DFT results

Calculations on tetragonal ordered In₀.₇₅Ga₀.₂₅Se [I4̄2m, tetragonal] with r2SCAN yield a lattice constant a of 8.132 Å, a lattice constant c of 6.591 Å, a density of 5.562 g/cm³, a mean distance to the nearest neighbour of 2.676 Å, a shortest distance from Ga to its first shell of neighbours of 2.440 Å and a longest distance from Ga to its first shell of neighbours of 2.440 Å.
Calculations on a sheet of CdZnCl4 with PBEsol yield a lattice constant a of 3.653 Å, a lattice constant b of 6.386 Å, a mean distance to the nearest neighbour of 2.485 Å and a height between the outermost atoms of 2.833 Å.
Calculations on trigonal MgSnN₂ [P3m1, trigonal] (P = 4 GPa) with PBEsol yield a lattice constant a of 3.389 Å, a lattice constant c of 5.476 Å, a density of 5.215 g/cm³, a mean distance to the nearest neighbour of 2.029 Å, a shortest distance from Mg to its first shell of neighbours of 2.040 Å and a longest distance from Mg to its first shell of neighbours of 2.108 Å.
With PBEsol, we obtain for rhombohedral HfNb₄C₂N₃ [R3m, rhombohedral] a lattice constant a of 3.133 Å, a lattice constant c of 38.50 Å, a density of 9.379 g/cm³, a mean distance to the nearest neighbour of 2.200 Å, a shortest distance from N to its first shell of neighbours of 2.180 Å and a longest distance from N to its first shell of neighbours of 2.260 Å.
Calculations on hexagonal SnO₂ [P6₂22, hexagonal] with PBEsol yield a lattice constant a of 5.978 Å, a lattice constant c of 6.577 Å, a density of 3.688 g/cm³, a mean distance to the nearest neighbour of 1.933 Å and a shortest distance from Sn to another atom of 1.933 Å. In the lab, SnO2 (tetragonal, P42/mnm) shows a density of 7 g/cm³.
With PBEsol, we obtain for tetragonal Ba₂SrSn₃O₉ [P4/mmm, tetragonal] a lattice constant a of 4.105 Å, a lattice constant c of 12.31 Å, a density of 6.904 g/cm³, a mean distance to the nearest neighbour of 2.216 Å, a shortest distance from Ba to its first shell of neighbours of 2.902 Å and a longest distance from Ba to its first shell of neighbours of 2.929 Å.
Calculations on orthorhombic NbWMo₂Se₈ [Imm2, orthorhombic] (under biaxial strain of +0.75% in the (010) plane) with PBE+D3(BJ) yield a lattice constant a of 3.343 Å, a lattice constant b of 25.16 Å, a lattice constant c of 5.788 Å, a density of 7.507 g/cm³, a mean distance to the nearest neighbour of 2.543 Å and a shortest distance from Se to its first shell of neighbours of 2.535 Å.
Calculations on LiLaV2O7 [I-4m2] (+1% uniaxial strain along [110]) with r2SCAN yield a lattice constant a of 3.686 Å, a lattice constant c of 19.01 Å, a density of 4.627 g/cm³, a mean distance to the nearest neighbour of 1.906 Å, a shortest distance from La to its first shell of neighbours of 2.592 Å and a longest distance from La to its first shell of neighbours of 2.670 Å.
Calculations on tetragonal BaPbSn₂O₆ [P4/mmm, tetragonal] with PBEsol yield a lattice constant a of 4.107 Å, a lattice constant c of 8.204 Å, a density of 8.136 g/cm³ and a mean distance to the nearest neighbour of 2.216 Å.
Calculations on vacancy-ordered double perovskite Rb₂SnBr₆ with PBEsol yield a lattice constant a of 10.63 Å, a density of 4.257 g/cm³, a mean distance to the nearest neighbour of 2.870 Å, a shortest distance from Rb to its first shell of neighbours of 3.757 Å and a longest distance from Rb to its first shell of neighbours of 3.757 Å. When Rb2SnBr6 (Fm-3m) is measured, a = 10.678 Å (powder X-ray diffraction).
With LDA, we obtain for hexagonal IrRh₃ [P6̄m2, hexagonal] a lattice constant a of 2.668 Å, a lattice constant c of 17.43 Å, a density of 15.48 g/cm³ and a mean distance to the nearest neighbour of 2.662 Å.
With PBEsol, we obtain for tetragonal HfGeSi₂O₈ [I4̄m2, tetragonal] a lattice constant a of 6.393 Å, a lattice constant c of 5.996 Å, a density of 5.898 g/cm³, a mean distance to the nearest neighbour of 1.707 Å, a shortest distance from Hf to its first shell of neighbours of 2.053 Å and a longest distance from Hf to its first shell of neighbours of 2.257 Å.
Calculations on tetragonal MnCo₆Pt [P4/mmm, tetragonal] (+1% uniaxial strain parallel to [110]) with PBEsol (remark: doubtful) yield a lattice constant a of 3.547 Å, a lattice constant c of 7.018 Å, a density of 11.35 g/cm³, a mean distance to the nearest neighbour of 2.457 Å, a shortest distance from Mn to its first shell of neighbours of 2.443 Å and a longest distance from Mn to its first shell of neighbours of 2.520 Å.
Calculations on cubic Mn₃Bi₄O₆F₆ [I4̄3m, cubic] with PBE+U yield a lattice constant a of 8.646 Å.
Calculations on rhombohedral ScAlO₃ [R3, rhombohedral] with PBEsol yield a lattice constant a of 5.053 Å, a lattice constant c of 27.13 Å, a density of 3.984 g/cm³, a mean distance to the nearest neighbour of 1.933 Å and a shortest distance from Al to another atom of 1.878 Å. Experimentally, ScAlO3 (perovskite, Pnma) has a density of 4.28 g/cm³.
With PBEsol, we obtain for a two-dimensional crystal of WS₂ a lattice constant a of 3.145 Å, a mean distance to the nearest neighbour of 2.399 Å and a height between the outermost atoms of 3.137 Å.